Band gap, by material and method

BaAl2O(BO3)2 (R32). Calculations give 6.39 eV with HSE, 4.56 eV with DFT-LDA, 5.01 eV with revPBE+D3, 2.49 eV with OFR2, 4.72 eV with GGA-PBEsol, 8.01 eV with GW (G0W0@r2SCAN), 5.27 eV with r²SCAN and 4.68 eV with GGA-PBE. Measurements give 6.19 eV (optical gap).

AlSi2ON3 (P63/m). Calculations give 5.98 eV with DD-r2SCANH, 3.86 eV with r²SCAN and 4.76 eV with HSEsol. Experiment gives 6.2 eV (beta-sialon, ceramic).

KCeSiS4 (P21/m). Calculations give 0.84 eV with r2SCAN+rVV10 and 3.29 eV with HSE. In the lab it is 2.68 eV (optical gap, powder, diffuse reflectance).

Au2Pb (Fd-3m). Calculations give 0.00 eV with HSE06+D3(BJ), 0.00 eV with HSE, 0.00 eV with GGA-PBEsol, 0.00 eV with DFT-LDA, 0.00 eV with revTPSS, 0.00 eV with mBJ, 0.00 eV with GGA-PBE and 0.00 eV with r²SCAN. In the lab it is 0 eV (a metal, no gap).